First-principles data

| formula | symmetry | case | theory | remark | result | lab value |
|---|---|---|---|---|---|---|
| Y<sub>5</sub>Sc<sub>3</sub>As<sub>8</sub> | R-3m, no. 166 | - | r2SCAN | - | shear modulus (Hill average) 57.36 GPa; Young's modulus (Hill average) 140.2 GPa; elastic constant C11 156.9 GPa; elastic constant C12 42.48 GPa; elastic constant C13 53.52 GPa; elastic constant C33 145.5 GPa | - |
| CoCrAs<sub>2</sub> | Pmn2<sub>1</sub>, no. 31 | (100) facet, 6.9 Å film | SevenNet-0 (machine-learned potential) | - | surface energy 1.18 J/m2 | - |
| BiSb<sub>3</sub>Te<sub>6</sub> | Imm2, no. 44 | (100) facet, 6.5 Å film | PBEsol | - | surface energy 0.29 J/m2 | - |
| Hf<sub>2</sub>MnIr | Fm-3m, no. 225 | Ni substituting for Ir, 1 in 8 | PBEsol | - | density of states within about 0.4 eV of the Fermi level 0.426 states/eV per atom; spin polarisation near the Fermi level -0.35 % | - |
| SnGeSiO6 | P312 | - | r2SCAN | - | computed smallest direct gap 3.117 eV | - |
| IrCoPtAl | P4mm, no. 99 | - | LDA | - | magnetic moment 0.60 μB/atom | - |
| LaCrF6 | Fm-3m | neutral Cr-on-La antisite, 32-atom cell, from the pure elements | r2SCAN | - | formation energy 8.12 eV | - |
| SrB<sub>2</sub>C<sub>2</sub> | P4/mbm, no. 127 | (100) facet, 13.5 Å film | r2SCAN | - | computed smallest direct gap 0.784 eV | - |
| D03 Fe<sub>3</sub>Ga | Fm-3m, no. 225 | - | v2-sregTM | - | density of states within about 0.4 eV of the Fermi level 0.908 states/eV per atom; spin polarisation near the Fermi level -39.46 %; largest spin moment on one atom 2.332 μB | ordered moment 2.5 μB (for Fe) |
| ZrSHBr | - | neutral missing Br atom in a sheet, 48-atom cell, from the pure elements | PBEsol | - | formation energy 3.13 eV | - |
| Ag<sub>8</sub>Al | I4/mmm, no. 139 | (100) facet, 4.3 Å film | AM05 | doubtful: it includes the strain energy of another functional's geometry | surface energy 1.29 J/m2 | - |
| TiTa<sub>3</sub>Co<sub>7</sub>Cu | P3m1, no. 156 | neutral missing Co atom (next to 6 Co), 36-atom cell | OFR2 | - | density of states within about 0.4 eV of the Fermi level 1.389 states/eV per atom; spin polarisation near the Fermi level -17.90 %; net spin moment of the cell 15.4 μB; largest spin moment on one atom 1.090 μB | - |
| CoIn<sub>5</sub> | I4/mcm, no. 140 | (100) facet, 3.5 Å film | r2SCAN | - | spin polarisation near the Fermi level 18.25 %; largest spin moment on one atom 1.107 μB | - |
| ZrAgAl | - | (100) film, about 11 Å thick | PBEsol | - | lattice constant a 3.041 Å; lattice constant b 11.53 Å; mean distance to the nearest neighbour 2.739 Å; height between the outermost atoms 8.999 Å | - |
| NbMnCoGa | F-43m, no. 216 | (110) facet, 10.4 Å film | r2SCAN | doubtful | work function 4.49 eV | - |
| Y<sub>3</sub>Sc<sub>2</sub>In<sub>3</sub>N<sub>8</sub> | Cm, no. 8 | Mg substituting for Sc (site 2 of 2), 1 in 4 | HSE06 | doubtful: it includes the strain energy of another functional's geometry | substitution energy 4.43 eV | - |
| palladium ditelluride (PdTe<sub>2</sub>) | Pnma, no. 62 | neutral missing Te atom (site 2 of 2), 24-atom cell | PBEsol | - | density of states within about 0.4 eV of the Fermi level 0.488 states/eV per atom | - |
| WPt<sub>14</sub>Pd | P4/mmm, no. 123 | neutral missing Pt atom (site 4 of 5), 32-atom cell | r2SCAN | - | density of states within about 0.4 eV of the Fermi level 1.091 states/eV per atom | - |
| Lu<sub>3</sub>ScGe<sub>4</sub> | Cm, no. 8 | - | r2SCAN | - | bulk modulus 92 GPa | - |
| ordered Ta<sub>0.75</sub>Nb<sub>0.25</sub>W | Pmmm, no. 47 | - | PBEsol | - | formation energy -0.09 eV/atom | - |
| MgHfN<sub>2</sub> | P3m1, no. 156 | - | HSE06 | - | computed band gap 3.48 eV | - |
| YAgAl | P-6m2 | - | MACE-MPA-0 (machine-learned potential) | - | bulk modulus 65 GPa | - |
| ordered Mg<sub>0.25</sub>Cd<sub>0.25</sub>Zn<sub>0.25</sub>Hg<sub>0.25</sub>S | I-4, no. 82 | - | PBEsol | doubtful | static dielectric constant 10.6 | - |
| WCr8 | I4/mmm | - | r2SCAN | - | lattice constant a 8.604 Å; lattice constant c 2.873 Å; density 9.367 g/cm³; mean distance to the nearest neighbour 2.426 Å; shortest distance between two atoms 2.378 Å | - |